| crystal | symmetry | case | measured | method | remark | maximum zone-center phonon frequency (no LO-TO splitting) [cm-1] |
|---|---|---|---|---|---|---|
| BaNi2P2 | I4/mmm | at 4.5 GPa | - | HSE06 | without LO-TO splitting | 356 |
| intermetallic Hf2ZrPd3Zn6 | Imm2, orthorhombic | - | - | PET-MAD-S 1.6 (machine-learned potential) | without LO-TO splitting | 219 |
| InAl4SbAs4 | Imm2, orthorhombic | under 6 GPa pressure | - | r2SCAN | without LO-TO splitting | 394 |
| Ca4Au4AsP3 | Imm2 | - | - | r2SCAN | without LO-TO splitting | 313 |
| MgBi2Te4 (magnesium bismuth telluride) | R-3m, rhombohedral | under +3.6% shear between [0001] and [1-100] | - | SevenNet-l3i5+D3(BJ) (machine-learned potential) | without LO-TO splitting | 194 |
| intermetallic GdZn2Al2 | I4/mmm, tetragonal | - | - | HSE06 | without LO-TO splitting | 285 |
| ordered In0.5Ga0.5As | R3m, rhombohedral | - | - | GFN1-xTB (tight binding) | without LO-TO splitting | 253 |
| V3Ta2NbC6 (vanadium tantalum niobium carbide) | P-3m1, trigonal | - | - | PBEsol | without LO-TO splitting | 710 |
| In3PAs2 | Imm2, orthorhombic | - | - | PET-MAD-S 1.6 (machine-learned potential) | without LO-TO splitting | 304 |
| SnSiC | Imm2 | on the lattice of GeSiC | - | r2SCAN | without LO-TO splitting | 756 |
| MgCd2HgS4 (magnesium cadmium mercury sulfide) | I-42m, tetragonal | +1% equibiaxial strain in (001), other strain components zero | - | PBEsol | without LO-TO splitting | 328 |
| Bi2STeCl2 | P3m1, trigonal | - | - | r²SCAN+D3(BJ)-ATM | without LO-TO splitting | 248 |
| Bi4Se3O4 | Amm2 | - | - | PBEsol | without LO-TO splitting | 406 |
| ordered HgS0.75Te0.25 | R3m, rhombohedral | - | - | r2SCAN | without LO-TO splitting | 273 |
| MnP-type palladium monosilicide | - | -3.6% equibiaxial strain in (100), other strain components zero | - | PBEsol | without LO-TO splitting | 425 |
| intermetallic BaCa4Cd | P4/mmm, tetragonal | (001) plane strained biaxially by -3% | - | HSE06 | without LO-TO splitting | 146 |
| Cd2HgZnS4 (cadmium mercury zinc sulfide) | R3m, rhombohedral | - | - | HSE06 | without LO-TO splitting | 322 |
| CdRhPdZn | F-43m | on the lattice of MgRhPdZn | - | PET-MAD-S 1.6 (machine-learned potential) | without LO-TO splitting | 225 |
| chalcopyrite lithium indium telluride | - | +2.4% equibiaxial strain in (110), other strain components zero | - | r²SCAN+D3(BJ) | without LO-TO splitting | 304 |
| intermetallic Ti4NbCo | P4/mmm, tetragonal | under +6.75% shear between [001] and [100] | - | MACE-MPA-0 (machine-learned potential) | without LO-TO splitting | 261 |
| Ba2HgCu | R3m | - | - | HSE06 | without LO-TO splitting | 123 |
| intermetallic MgPd5 | P-62m, hexagonal | same cell size and shape as RuPd5 | - | SevenNet-0 (machine-learned potential) | without LO-TO splitting | 226 |
| Pd6GeSi2 | P-62m, hexagonal | - | - | SevenNet-0 (machine-learned potential) | doubtful: it relaxed to a cell whose proportions differ from the given one's by over 8%; without LO-TO splitting | 307 |
| Ba2HFBr2 | P-4m2, tetragonal | - | - | PBEsol | without LO-TO splitting | 804 |
| intermetallic TiNiPd2 | P4/mmm, tetragonal | under 3 GPa pressure | - | HSE06 | without LO-TO splitting | 240 |
| Bi2O2Te (bismuth oxytelluride) | I4/mmm, tetragonal | (110) plane strained biaxially by -0.8% | - | PBEsol | without LO-TO splitting | 406 |
| intermetallic Co2PdNi2 | C2/m, monoclinic | - | - | r2SCAN | without LO-TO splitting | 257 |
| Cu3PS4 (copper thiophosphate) | I-42m, tetragonal | - | Cu3PS4 (Pmn21): highest zone-centre phonon = 539 cm⁻¹ (298 K, A' mode, IR and Raman) | PET-OMAD-S (machine-learned potential) | without LO-TO splitting | 459 |
| KLaSi2O6 | Fm-3m, cubic | - | - | PBEsol | without LO-TO splitting | 812 |
| NaCl-type barium oxide | - | +2.4% equibiaxial strain in (001), other strain components zero | unstrained BaO (Fm-3m): highest zone-centre phonon = 146 cm⁻¹ (infrared TO mode) | PBEsol | without LO-TO splitting | 98 |
| In3Al4P4As3 | R3m, rhombohedral | under 4 GPa pressure | - | r2SCAN | without LO-TO splitting | 477 |
| Ni6BiSb (nickel bismuth antimonide) | Cmmm, orthorhombic | - | - | PET-OMat-S (machine-learned potential) | without LO-TO splitting | 234 |